Calculated properties

SrHfO3 (space group Pnma), Se substituting for O (site 1 of 2), 1 in 24 by TM => calculated max. energy gap near EF 3.580 eV, calculated occupied-unoccupied gap 3.580 eV [experimental value: SrHfO3 (Pnma): band gap 6.1 eV (film, spectroscopic ellipsometry)]
La2Ni2AsP (space group P-6m2), (11-20) surface, 8.1 Å film by DFT (r2SCAN) => average distance from each atom to its closest neighbor 2.493 Å, height difference between the highest and lowest nuclei in the film 6.459 Å, closest atom–atom distance 2.234 Å
GaB4P4Sb (space group I-4), neutral antimony-site vacancy, 40-atom cell, from the pure elements by DFT (PBEsol) => energy of formation 4.00 eV
Fe3Ga (space group Pm-3n) by DFT (PBEsol) => D(E) averaged from about 0.4 eV below to about 0.4 eV above EF 0.734 states/eV per atom, spin polarisation near the Fermi level -5.25 %, largest atomic spin magnetic moment 2.223 μ_B [experimental value: Fe3Ga (Fm-3m): ordered moment 1.7 μB (for Fe)]
magnesium mercury selenide MgHgSe2 (space group Pna2_1), (100)-oriented surface, 3.7 Å film by r²SCAN+D3(BJ)-ATM+SOC (remark: doubtful: it includes the strain energy of another functional's geometry) => γ_surf 0.35 J/m^2
Ru-Co-Al compound Ru2Co3Al5 (space group P4/mmm) by DFT (PBEsol) => formation energy per atom -0.62 eV per atom
Si7C5Ge2 (space group I-4m2), bismuth atom occupying a silicon lattice site (site 4 of 4), 7.14% Bi by DFT (r2SCAN) => D(E) averaged from about 0.4 eV below to about 0.4 eV above EF 0.184 states/eV per atom
Ca-Ag-Zn compound CaAg4Zn2 (space group I4/mmm) by DFT (PBEsol) (remark: without LO-TO splitting) => highest phonon wavenumber at q = 0 (without LO–TO splitting) 198 cm⁻¹
Be2Zn3SSe4 (space group Imm2) by DFT (r2SCAN) => harmonic mean of the directional hole effective masses 0.407 m₀
Ba3SrMg4 (space group P4/mmm), neutral Mg vacancy (14-fold site), 32-atom cell, from the pure elements by DFT (r2SCAN) => energy of formation 0.57 eV
MgLa3AlS7 (space group P63), Se substituting for S (site 3 of 3), 1 in 14 by DFT (PBEsol) => calculated max. energy gap near EF 2.192 eV, calculated occupied-unoccupied gap 2.192 eV
SrZrPt2, (110) film, about 10 Å thick (on the ordered crystal's own axes), with Ca for the outermost Sr by DFT (r2SCAN) => WF 3.30 eV
Ti-In compound Ti3In (space group Pmmn), (100)-oriented surface, 11.8 Å film by MS-PBEl (remark: doubtful: it includes the strain energy of another functional's geometry) => γ_surf 1.76 J/m^2
W-Al compound W2Al5 (space group P4/mbm), neutral aluminum-on-tungsten antisite defect, 42-atom cell by DFT (r2SCAN) => average nearest-neighbor outward relaxation at the defect site 0.033 Å, maximum host-atom displacement 0.104 Å
cadmium tin zinc oxide CdSn3Zn2O6 (space group Pm), chlorine atom occupying an oxygen lattice site (site 3 of 6), 1 in 12 by r²SCAN+D3(BJ) => volume change per atom 4.588 %
calcium chromium fluoride CaCrF5 (space group C2/c), oxygen atom occupying a fluorine lattice site (site 2 of 3), 1 in 20 by PBEsol0 => calculated max. energy gap near EF 3.859 eV, calculated occupied-unoccupied gap 3.859 eV, net magnetic moment of the simulation cell (spin only) 11 μ_B, largest atomic spin magnetic moment 2.546 μ_B
Sr2CuCrO3S (space group P4/nmm), Ni substituting for Cu, 25% Ni by DFT (r2SCAN) => lattice parameter a 3.893 Å, c lattice constant 15.42 Å, mean distance between the dopant and its 4 nearest neighbours 2.364 Å, volume change per atom -0.255 %
iron cobalt sulfide FeCo2S4 (space group I4_1/amd), neutral cobalt-site vacancy, 28-atom cell by r²SCAN+rVV10 => D(E) averaged from about 0.4 eV below to about 0.4 eV above EF 0.657 states/eV per atom
KMgH9C2O10 (space group P-1), neutral Li interstitial, 46-atom cell, from the pure elements by r²SCAN+D3(BJ)-ATM (remark: doubtful: it includes the strain energy of another functional's geometry) => energy of formation 0.86 eV
AgCd2GaS4 (space group Pmn21), I substituting for S (site 1 of 3), 1 in 16 by DFT (PBEsol) => calculated max. energy gap near EF 0.933 eV, calculated occupied-unoccupied gap 0.000 eV [experimental value: undoped AgCd2GaS4 (Pmn21): band gap 2.28 eV (single crystal, 297 K, optical absorption edge)]
W-Ir-Rh-Al compound WIrRhAl (space group I4/mmm) by DFT (PBEsol) => K0 281 GPa
GaAlAsSb (space group Pmm2), neutral antimony-site vacancy (next to 2 Al and 4 Ga), 24-atom cell, from the pure elements by PET-MAD-S 1.6 (machine-learned potential) => energy of formation 0.70 eV
neptunium nickel germanide NpNi2Ge2 (space group I4/mmm), (100)-oriented surface, 4.0 Å film by SOGGA (remark: not the ground state) => WF 4.23 eV
Ru5Pt4 (space group I4/mmm), Cu substituting for Pt, 1 in 12 by DFT (r2SCAN) => lattice parameter a 8.158 Å, c lattice constant 3.831 Å, mean distance between the dopant and its 12 nearest neighbours 2.728 Å, volume change per atom -0.692 %